Simulation summary

Ni$_2$SnZr$_2$ (space group No. 136) | PBEsol+DMFT | theoretical band-gap energy 0.00 eV
(10$\bar{1}$0)-oriented ReB2-type ruthenium diboride surface, t$_{film}$ = 10.0 Å | DFT-PBEsol | surface energy σ 2.55 J/m^2
BaIO$_6$Rh (space group No. 149), neutral rhodium self-interstitial, 27-atom simulation cell | hybrid DFT (HSE06) | theoretical widest DOS gap near the Fermi level E$_F$ 1.604 eV | theoretical E$_{LUMO}$ − E$_{HOMO}$ 1.604 eV | net μ$_{spin}$ per cell 1 μ_B | maximum site-projected spin moment 0.512 μ_B
Ga$_2$SSe, bismuth substitutional on selenium in a sheet, on 1 of 8 sublattice sites | hybrid DFT (HSE06) | a 3.663 Å | unit-cell parameter b 6.452 Å | distance between the outermost atomic planes 5.455 Å | average distance from the dopant site to its 3 nearest neighbors 2.774 Å | change in the in-plane area per atom 0.488 %
C$_2$CdCoO$_6$ (space group No. 148) | BEEF-vdW | theoretical E$_{LUMO}$ − E$_{HOMO}$ 0.733 eV
C$_2$N$_2$S$_2$Sn (space group No. 2), chlorine substitutional on sulfur (site 1 of 2), on 1 of 8 sublattice sites | DD-RSH-CAM (remark: doubtful) | theoretical widest DOS gap near the Fermi level E$_F$ 2.652 eV [lab value: undoped C2N2S2Sn (P-1): optical gap 3.37 eV (powder, diffuse reflectance)]
GeSb$_7$Ti$_4$ (space group No. 6), neutral vacancy on the titanium sublattice (site 4 of 4), 24-atom simulation cell | DFT-PBEsol | average DOS within approximately ±0.4 eV of the Fermi level 0.500 states/eV per atom
Al$_2$CuNi$_3$ (space group No. 123) | LAK | theoretical band-gap energy 0.00 eV
Ge$_2$Mg$_3$ (space group No. 96) | DFT (r2SCAN) (remark: doubtful: it includes the strain energy of another functional's geometry) | formation energy -0.13 eV atom⁻¹
CdK$_2$Sn (space group No. 63), aluminum substitutional on cadmium, on 1 of 8 sublattice sites | DFT (r2SCAN) | a 10.88 Å | unit-cell parameter b 8.686 Å | c-axis lattice parameter 6.328 Å | average distance from the dopant site to its 2 nearest neighbors 2.644 Å | change in average atomic volume -1.332 %
MgZn4S4Te (space group R3m), (11-20) surface, 3.9 Å film | OFR2 | theoretical minimum vertical band gap 3.027 eV
Cu$_5$In (space group No. 65) | vdW-DF-C09 | average DOS within approximately ±0.2 eV of the Fermi level 0.309 states/eV per atom
Al$_4$GaIr$_5$ (space group No. 123), neutral iridium-on-aluminum antisite defect (site 2 of 2), 40-atom simulation cell | hybrid DFT (HSE06) | average DOS within approximately ±0.4 eV of the Fermi level 0.270 states/eV per atom
TaVB3 (space group Cmcm), (001) surface, 7.6 Å film | PET-MAD-S 1.6 (machine-learned potential) | surface energy σ 3.36 J/m^2
CuPtRhTi (space group No. 2) | r2SCAN+SOC | average DOS within approximately ±0.4 eV of the Fermi level 0.322 states/eV per atom
BLaNRh (space group No. 129) | DFT-PBEsol | frequency of the lowest Γ-point optical mode (negative values denote imaginary frequencies) 110.2 cm⁻¹
Mg$_6$SSe$_5$ (space group No. 157) | DFT-PBEsol | Θ$_D$ (elastic) 250.3 K
(001)-oriented perovskite IrO$_3$Sr surface, t$_{film}$ = 5.5 Å | DFT (r2SCAN) | mean nearest-neighbour distance 2.048 Å | film thickness (nucleus to nucleus) 5.050 Å | separation of the closest pair of atoms 1.863 Å
Sc3FeAg2 (space group Cmmm) | DFT (r2SCAN) | average DOS within approximately ±0.4 eV of the Fermi level 0.712 states/eV per atom
Ag2GeTe3 (space group Cc), (010) surface, 13.3 Å film | mBEEF | EA 4.85 eV
Sc10In3Te3 (space group P-62m), Ga substituting for In, 1 in 6 | r2SCAN+SOC (remark: doubtful: it includes the strain energy of another functional's geometry) | ΔE$_{sub}$ -0.38 eV
AgBaSi (space group No. 71) | r2SCAN+SOC | average DOS within approximately ±0.2 eV of the Fermi level 0.605 states/eV per atom
GeHfTi (space group No. 157) | DFT (r2SCAN) | average DOS within approximately ±0.4 eV of the Fermi level 0.570 states/eV per atom
Cl$_2$HTl (space group No. 11), isolated sheet, thickness of 2 layers | HISS+SOC | EA 3.44 eV